{"compound": "Na3Sr3AsSb2", "space_group": "P-62m", "system": "at 4.5 GPa", "method": "PET-OMat-S (machine-learned potential)", "remark": "without LO-TO splitting", "highest zone-center phonon frequency [cm-1]": 228}
{"compound": "Cs5AgCl4", "space_group": "I4/mmm", "system": "+1.6% uniaxial strain along [001]", "method": "GGA-PBEsol", "remark": "without LO-TO splitting", "highest zone-center phonon frequency [cm-1]": 126}
{"compound": "ordered Hf2In0.5Ga0.5", "space_group": "C2/m", "method": "GGA-PBEsol", "remark": "without LO-TO splitting", "highest zone-center phonon frequency [cm-1]": 191}
{"compound": "Al2Rh3Fe", "space_group": "P4/mmm", "system": "[100] axis strained uniaxially by -3%", "method": "GGA-PBEsol", "remark": "without LO-TO splitting", "highest zone-center phonon frequency [cm-1]": 385}
{"compound": "IrRbTe2", "space_group": "P63/mmc", "method": "vdW-DF3-opt2", "remark": "without LO-TO splitting", "highest zone-center phonon frequency [cm-1]": 176}
{"compound": "SnPb4STe4", "space_group": "R-3m", "system": "ε_biax = +2% in the (10-10) plane", "method": "PET-OMAD-S (machine-learned potential)", "remark": "without LO-TO splitting", "highest zone-center phonon frequency [cm-1]": 180}
{"compound": "FeCuSrB2", "space_group": "I-4m2", "method": "GGA-PBEsol", "remark": "without LO-TO splitting", "highest zone-center phonon frequency [cm-1]": 625}
{"compound": "Cu3Au-type Pt3Mn", "system": "(110)-plane biaxial strain: +1.6%, cell clamped out of plane", "method": "r²SCAN", "remark": "without LO-TO splitting", "highest zone-center phonon frequency [cm-1]": 196}
{"compound": "RbFeF6", "space_group": "R-3m", "system": "on the lattice of RbRuF6", "method": "GGA-PBEsol", "remark": "without LO-TO splitting", "highest zone-center phonon frequency [cm-1]": 664}
{"compound": "Al6CuAgBa2", "space_group": "R-3m", "method": "GGA-PBEsol", "remark": "without LO-TO splitting", "highest zone-center phonon frequency [cm-1]": 432}
{"compound": "B3Al3P2Sb4", "space_group": "P3m1", "method": "GGA-PBEsol", "remark": "without LO-TO splitting", "highest zone-center phonon frequency [cm-1]": 793}
{"compound": "Y2La2O4TeSe", "space_group": "Amm2", "system": "ε_biax = -2% in the (001) plane", "method": "GGA-PBEsol", "remark": "without LO-TO splitting", "highest zone-center phonon frequency [cm-1]": 595}
{"compound": "Cu2MgSiS4", "space_group": "I-42m", "method": "GGA-PBEsol", "remark": "without LO-TO splitting", "highest zone-center phonon frequency [cm-1]": 499}
{"compound": "Sr5MgS6", "space_group": "C2/m", "system": "+2.4% uniaxial strain along [010], other dimensions held", "method": "GGA-PBEsol", "remark": "without LO-TO splitting", "highest zone-center phonon frequency [cm-1]": 253}
{"compound": "VTi3Si2", "space_group": "Cmmm", "method": "SevenNet-l3i5 (machine-learned potential)", "remark": "doubtful: it relaxed to a cell whose proportions differ from the given one's by over 8%; without LO-TO splitting", "highest zone-center phonon frequency [cm-1]": 348}
{"compound": "CsPbCO3F", "space_group": "P-6m2", "method": "GGA-PBEsol", "remark": "without LO-TO splitting", "highest zone-center phonon frequency [cm-1]": 1410, "measured": "highest zone-centre phonon 1407 cm⁻¹ (vibrational spectroscopy)"}
{"compound": "ZnAuCuGeSe4", "space_group": "I-4", "method": "GGA-PBEsol", "remark": "without LO-TO splitting", "highest zone-center phonon frequency [cm-1]": 240}
{"compound": "Nb3SeO8", "space_group": "C2/m", "method": "rVV10", "remark": "without LO-TO splitting", "highest zone-center phonon frequency [cm-1]": 637}
{"compound": "GaAl4N2As3", "space_group": "I-4m2", "system": "on the lattice of GaAl4N2P3", "method": "GGA-PBEsol", "remark": "without LO-TO splitting", "highest zone-center phonon frequency [cm-1]": 578}
{"compound": "Al3Ga5N6As2", "space_group": "P3m1", "method": "MACE-MPA-0 (machine-learned potential)", "remark": "without LO-TO splitting", "highest zone-center phonon frequency [cm-1]": 671}
{"compound": "Zn3SSeTe", "space_group": "Imm2", "method": "PET-OMat-S (machine-learned potential)", "remark": "without LO-TO splitting", "highest zone-center phonon frequency [cm-1]": 265}
{"compound": "PbCdP2", "space_group": "I-42d", "method": "LDA", "remark": "without LO-TO splitting", "highest zone-center phonon frequency [cm-1]": 321}
{"compound": "AlTi2Si", "space_group": "P4/mmm", "method": "GGA-PBEsol", "remark": "without LO-TO splitting", "highest zone-center phonon frequency [cm-1]": 357}
{"compound": "spinel Mg2GeO4", "system": "(001)-plane biaxial strain: +2%, cell clamped out of plane", "method": "GGA-PBEsol", "remark": "without LO-TO splitting", "highest zone-center phonon frequency [cm-1]": 709, "measured": "unstrained Mg2GeO4 (Fd-3m): highest zone-centre phonon 777 cm⁻¹ (powder, Raman)"}